First-principles data

crystal  space group  system  experiment  theory  remark  result
Cu2BaGeS4  P3_121, No. 152  +1.6% biaxial strain in the (0001) plane, other dimensions held  -  MACE-MPA-0 (machine-learned potential)  -  strain energy per atom 4.174 meV atom⁻¹; average of the two in-plane principal stresses (tension taken as positive) 1.802 GPa
ordered ZnGeP1.5Sb0.5  C2, No. 5  -1.2% uniaxial strain along [010]  -  DFT-HSE06  -  longest Sb bond length in the first coordination shell 2.597 Å; average transverse strain 0.370 %
GaRh2Mn  Fm-3m, No. 225  -0.75% uniaxial strain along [001]  -  r2SCAN+rVV10  -  net magnetization 1.08 Bohr magnetons per atom
CsRbAu2Te2Se4  C2  +0.5% uniaxial strain along [100]  -  DFT-PBEsol  doubtful  average electronic part of the relative permittivity 10.34; long-wavelength index of refraction (isotropic average) 3.216
RuNb2  P-3m1, No. 164  at 8 GPa  -  DFT (LDA)  -  calculated energy band gap 0.00 eV
GaAsSSe3  P1, No. 1  -  -  TM  -  V/N 25.5 Å3/atom
TaPt  P4/mmm  -  -  PET-OMAD-S (machine-learned potential)  -  V/N 15.9 Å3/atom
Y2TeSeF2  C2/m  +0.5% biaxial strain in the (010) plane  -  DFT-PBEsol  without LO-TO splitting  highest Γ-point phonon frequency 432 cm-1
CdH4O2Br2  C2/m, No. 12  -  -  DFT-PBEsol  -  lowest ω_opt(Γ) (< 0 if imaginary) -86.35 cm-1; average electronic part of the relative permittivity 2.930; long-wavelength index of refraction (isotropic average) 1.712
sodium tetraiodoaluminate  I-4, No. 82  -  NaAlI4 (Pnma): volume 41.29 Å³/atom (diffraction)  DFT-r2SCAN  -  V/N 47.5 Å3/atom
AuCs3C4N4  R3c, No. 161  -  -  GW (G0W0@r2SCAN)  -  calculated minimum vertical band gap 6.343 eV
gallium(II) sulfide  R-3m, No. 166  +2.25% shear strain between [11-20] and [0001]  -  PBEsol+D3(BJ)  -  lowest ω_opt(Γ) (< 0 if imaginary) 70.04 cm-1